Computed values

formula & symmetry & case & theory & result & measured \\
\hline
fluorite CdF2 & Fm-3m & at 4 GPa & GGA-PBEsol & V/N 12.6 Å3/atom & CdF2 (Fm-3m) at ambient pressure: volume = 13.03 Å³/atom (diffraction) \\
wurtzite GaAs & P6$_3$mc & uniaxial strain ε = -0.75% along [0001] & PW91 & lowest Γ-point phonon frequency excluding acoustic modes (imaginary reported as negative) 55.47 cm⁻¹ & - \\
GaBNP & P3m1 & - & PET-OMat-S (machine-learned potential) & enthalpy of formation -0.42 eV per atom & - \\
CoMg5O6 & P3m1 & - & DFT-LDA & magnetic moment per atom 0.25 μ_B/atom & - \\
LuI$_2$ & Fm$\bar{3}$m & - & GGA-PBE & enthalpy of formation -1.13 eV per atom & - \\
AgAl & Pmmn & (010)-plane biaxial strain: +1.2% & RPBE & V/N 17.5 Å3/atom & unstrained AgAl (R-3m): volume = 17.18 Å³/atom (diffraction) \\
YCo$_6$Ge$_6$ & P6/mmm & - & PET-OMat-S (machine-learned potential) & elastic stiffness c44 65.85 GPa; VRH Poisson's ratio 0.270; aggregate compressional wave velocity V$_P$ 5.734 km s⁻¹; S-wave velocity of the polycrystalline material 3.217 km s⁻¹; Debye temperature from elastic constants 446.6 K & - \\
Rb2AgInCl6 double perovskite & Fm-3m & - & HSE06@PBE & calculated lowest direct bandgap 2.233 eV & - \\